Calculations on a neutral As interstitial in Nb8As3P5 in Cm (32-atom cell) with PBE yield a DOS within ~0.4 eV of E_F of 0.404 states/eV per atom.

In experiments on MnKF3 (Pm-3m), the ordered moment is 5.1 μB (perovskite, for Mn, neutron diffraction). Calculations on cubic MnKF3 with HSE06 yield a largest local spin magnetic moment μ_spin of 4.647 μ_B.

In experiments on BN (P-6m2), the optical gap is 6.04 eV (deep-UV cryogenic micro-photoluminescence of the exciton). With HSE06@PBE, we obtain for BN in P-6m2 a computed energy band gap of 5.63 eV.

Calculations on MoW2S5Se in Cm with PBE+D3(BJ) yield a volume per atom of 17.7 Å³/atom.